Simulation summary

We ran r²SCAN on Cd2GeTe4 (I-4) and found that its volume is 33.8 Å³/atom.
When Cu2GaTe3(130) (Imm2) is calculated with r2SCAN+rVV10, the surface energy is 0.57 J/m².
We ran r²SCAN on a neutral vacancy on the oxygen sublattice (V_O) in RbNdW2O8 (C2/c) (remark: 4f moments left out) and found that its vacancy-induced Δμ_tot is 0.00 μ_B.
We ran RPBE on the (101) surface of Y2GaAs (Cmcm) and found that its non-dissociative CO2 adsorption energy with the RPBE functional is -1.32 eV.
We ran r²SCAN on C16 Zr2Rh and found that its magnetization M is 0.00 μB per atom.
We ran r²SCAN on TlSe-type thallium indium disulfide and found that its calculated E_gap is 1.24 eV. Experiment gives TlInS2 (C2/c) a band gap of 2.2 eV (indirect).
When Dy4AsTe3 (Cmmm) is calculated with r2SCAN+rVV10, the formation energy is -1.67 eV/atom.
We ran r²SCAN on orthorhombic MoRuP and found that its formation energy is -0.56 eV/atom.
When TaSbO4 (Pbcn) is calculated with G0W0 with spin-orbit coupling, the calculated E_gap is 3.91 eV. When TaSbO4 (Pna21) is measured, the band gap is 3.7 eV (powder, diffuse reflectance).
When half-Heusler NbRhSn(110) is calculated with r2SCAN+rVV10, the surface energy is 2.35 J/m².
When Ca2ZnO3 (C2/c) is calculated with r²SCAN, the formation energy is -2.59 eV/atom.
When ordered CaGa0.5Al0.5 (Cmcm) is calculated with r²SCAN, the magnetization M is 0.00 μB per atom.
When the (010) surface of Hf3Bi2Sb (Cmcm) is calculated with r²SCAN, the hydrogen adsorption energy calculated with the r²SCAN functional is -1.18 eV, the sulfur adsorption energy calculated with the r²SCAN functional is -2.71 eV and the hydrogen adsorption energy minus sulfur adsorption energy with the r2SCAN meta-GGA functional is 1.53 eV.
When potassium trivanadate (P21/m) is calculated with a fit to the RPA's screening (on r2SCAN's bands), the inverse screening length is 1.34 Å⁻¹.
When In7Ga8Al16MoO48 (C2) is calculated with r²SCAN, the calculated density is 4.77 g/cm^3, the energy above the lowest-energy combination of other phases is 117 meV/atom and the E_coh per atom is 5.51 eV/atom.
When La3Cu4Si4 (Immm) is calculated with r²SCAN, the hydrogen adsorption energy calculated with the r²SCAN functional is -0.90 eV, the E_ads of CH3 (r2SCAN) is -0.07 eV and the r2SCAN adsorption energy of H relative to that of CH3 is -0.84 eV.